DFT results

We ran HSE06+D3 on SbSiSe3 (space group P-31m) and found that its mean atomic volume is 24.9 A^3/atom.

We ran DFT (r2SCAN) on tetragonal Sn2Fe (space group I4/mcm) and found that its mean atomic volume is 19.2 A^3/atom. Experiment gives it a volume of 18.92 Å³/atom (295 K, diffraction).

When CdZnO2 (space group P3m1) is calculated with DFT (r2SCAN), the mean atomic volume is 12.8 A^3/atom.

We ran DFT (r2SCAN) on hexagonal Mo4Nb3Sr3S14F3 (space group P-6) and found that its mean atomic volume is 20.4 A^3/atom.